Compound & Symmetry & System & Method & Remark & Result & experimental value \\
\hline
CoPt$_7$ & Fm-3m & (001) biaxial strain, ε = +1% & DFT-PBEsol & - & spin polarisation in the vicinity of the Fermi level -33.66 %; highest spin moment of any atom 2.080 μ_B; E$_{MCA}$ (positive: easy axis, negative: easy plane) -0.026 meV per atom; magnetocrystalline anisotropy energy per unit volume (positive values favor an easy axis) -0.288 MJ/m³; μ$_{orb}$ of the most magnetic element 0.036 μ_B; E(ε) − E(0) 2.875 meV per atom & - \\
Ba$_2$LaCoO$_6$ & Fm-3m & (001) biaxial strain, ε = -1% & DFT (r2SCAN) & - & spin polarisation in the vicinity of the Fermi level -99.99 %; highest spin moment of any atom 1.477 μ_B; E(ε) − E(0) 2.991 meV per atom; mean in-plane stress (negative in compression) -3.085 GPa & - \\
CaAu$_3$Ni$_2$ & P6/mmm & with the lattice vectors of BaAu$_3$Ni$_2$ & r²SCAN+rVV10 & - & spin polarisation in the vicinity of the Fermi level -42.58 %; highest spin moment of any atom 0.320 μ_B & - \\
Mn4Fe2AlGa & Pmmm & - & vdW-DF-cx & - & spin polarisation in the vicinity of the Fermi level 6.93 %; highest spin moment of any atom 1.882 μ_B & - \\
Y$_2$Ru$_2$O$_7$ pyrochlore & - & (001) biaxial strain, ε = -2% & DFT (r2SCAN) & - & spin polarisation in the vicinity of the Fermi level -93.73 %; highest spin moment of any atom 1.596 μ_B; mean in-plane stress (negative in compression) -7.415 GPa & unstrained Y2Ru2O7 (cubic pyrochlore, Fd-3m): ordered moment = 1.36 μB (for Ru, neutron powder diffraction) \\
CrPt$_7$ & Fm-3m & - & DFT (r2SCAN) & doubtful & spin polarisation in the vicinity of the Fermi level 29.87 % & - \\
NiCo$_5$Ge$_3$ & P6$_3$/mcm & - & LDA (VWN) & doubtful: the smearing may have much effect on the result & spin polarisation in the vicinity of the Fermi level -8.06 %; highest spin moment of any atom 0.224 μ_B & - \\
Na2ScTiO4 & P2/m & - & DFT-PBEsol & - & spin polarisation in the vicinity of the Fermi level 65.26 %; highest spin moment of any atom 0.691 μ_B & - \\
PbTi$_2$HfO$_6$ & Fm-3m & at a pressure of 8 GPa & DFT-PBEsol & - & spin polarisation in the vicinity of the Fermi level 32.57 % & - \\
Mn$_6$NiBi$_2$ & P-62m & (10-10) biaxial strain, ε = -2% & DFT (r2SCAN) & doubtful & spin polarisation in the vicinity of the Fermi level 18.93 % & - \\
K$_3$NiO$_2$ & P4$_2$/mnm & (110) biaxial strain, ε = -2% & DFT (r2SCAN) & - & spin polarisation in the vicinity of the Fermi level -100 %; highest spin moment of any atom 0.789 μ_B & - \\
Nb$_3$CrN$_4$ & R-3m & with the lattice vectors of Hf$_3$CrN$_4$ & DFT (r2SCAN) & - & spin polarisation in the vicinity of the Fermi level 14.83 % & - \\
Pt2SmZn2 & P4/mmm, tetragonal & - & DFT-PBEsol & - & spin polarisation in the vicinity of the Fermi level 84.27 % & - \\
Ba$_2$LuRuO$_6$ & P4/mmm & with the lattice vectors of Sr$_2$LuRuO$_6$ & DFT-PBEsol & doubtful & spin polarisation in the vicinity of the Fermi level 40.30 % & - \\
InCr$_4$NiSe$_8$ & F-43m & uniaxially strained by +2.25% along [001], zero transverse strain & DFT (r2SCAN) & - & spin polarisation in the vicinity of the Fermi level -53.62 %; highest spin moment of any atom 3.097 μ_B; stress along the uniaxial loading direction (positive for tension) 1.927 GPa & - \\
FeIn$_4$ & Im-3m & - & DFT-PBEsol & - & spin polarisation in the vicinity of the Fermi level 46.94 %; highest spin moment of any atom 1.786 μ_B & - \\
Gd$_3$S$_2$F$_4$ & I4/mmm & -3% [001] uniaxial strain & DFT (r2SCAN) & - & spin polarisation in the vicinity of the Fermi level -92.27 %; highest spin moment of any atom 6.681 μ_B & - \\
Cs$_2$IrF$_6$ & Fm-3m & (111) biaxial strain, ε = +2% & DFT (r2SCAN) & - & spin polarisation in the vicinity of the Fermi level -100 %; highest spin moment of any atom 0.718 μ_B; mean in-plane stress (negative in compression) 0.519 GPa & - \\
ordered RhCoHgAl$_{0.75}$Ga$_{0.25}$ & P-43m & - & DFT (r2SCAN) & - & spin polarisation in the vicinity of the Fermi level -25.99 %; highest spin moment of any atom 1.565 μ_B & - \\
HfTi2Cr2N5 & R-3m & - & DFT-PBEsol & not the ground state; doubtful & spin polarisation in the vicinity of the Fermi level -7.77 % & - \\
PtCuF6 & R-3 & at 4 GPa & vdW-DF-C09 & - & spin polarisation in the vicinity of the Fermi level -99.51 %; highest spin moment of any atom 0.624 μ_B & - \\
Eu2Zn2SiGe & P-6m2 & - & DFT-PBEsol & - & spin polarisation in the vicinity of the Fermi level 93.87 %; highest spin moment of any atom 6.517 μ_B & - \\
Fe1 S2 Se2 W1 & C2/m & lattice parameters set to SnWS2Se2 values & rVV10 & doubtful & spin polarisation in the vicinity of the Fermi level -39.16 % & - \\
Rh4NiCu5 & P3m1 & +1% biaxial strain in the (0001) plane & DFT-PBEsol & - & spin polarisation in the vicinity of the Fermi level -13.14 %; highest spin moment of any atom 0.639 μ_B; E(ε) − E(0) 3.297 meV per atom; mean in-plane stress (negative in compression) 4.008 GPa & - \\